Simulation summary

[r2SCAN+rVV10] Sc4Sb3 [I-43d]: bulk modulus = 78 GPa
[Meep, on r2SCAN] Ga5Ge [Cmmm]: wire-grid extinction ratio at 193 nm = 2.6 dB, wire-grid transmittance at 193 nm = 25 %
[r²SCAN] HoMn2Ge2 [I4/mmm] (remark: 4f moments left out): largest atomic moment = 3.51 μB, magnetisation = 0.00 T, size of the spin polarisation at Fermi level = 0.00 %, lead of parallel spins over the best other order = -52 meV per magnetic atom
[r²SCAN] Ga5As3Te3 [Pmm2]: free path beyond which half of the heat is carried at 300 K by the Boltzmann equation in r2SCAN = 44.8 nm, share of the heat-carrying phonons' scattering that is by four-phonon collisions at 300 K by the Boltzmann equation in r2SCAN = 13.0 %
[perturbation theory (r2SCAN)] CuLaBaS3 [Pnma]: electronic permittivity, as AMSET was given it = 6.6
[r2SCAN, with independent particles] Au3Ge [I4/mmm]: film's extinction coefficient k at 193 nm = 1.75, film's refractive index n at 193 nm = 1.31
[r2SCAN+rVV10] rutile SnO2 [P42/mnm], (1 1 0) facet: ionization energy = 7.69 eV; vs lab value: SnO2 (rutile, P42/mnm): ionisation energy 8.5 eV
[HSE] GaInZnO4 [P21/m]: formation energy = -1.73 eV per atom
[an optimally tuned hybrid with spin-orbit coupling] chalcopyrite GaAgSe2: theoretical band gap = 1.72 eV; vs lab value: band gap 1.83 eV (direct)
[HSE] HfY2O5 [Cmcm]: theoretical band gap = 5.82 eV
[DD-r2SCANH with spin-orbit coupling] Hg2CaSe2S [Cmc21]: theoretical band gap = 1.73 eV
[r²SCAN] Mo3Ag2Te3O16 [C2], (1 0 0) facet: ionization energy = 6.78 eV